Simulation summary

Crystal & Symmetry & System & observed & Functional & Result \\
\hline
cubic Cs$_2$NaBiCl$_6$ & #225 & S on the Cl site, 1 of 18 replaced & undoped Cs2NaBiCl6 (Fm-3m): optical gap 3.1 eV (powder, diffuse reflectance) & r2SCAN & computed widest band gap in the vicinity of the Fermi level 3.571 eV \\
HfS2Cl2 & C2/m & sheet, 2 layers & - & rev-vdW-DF2 & energy of cleavage 0.3 J m⁻² \\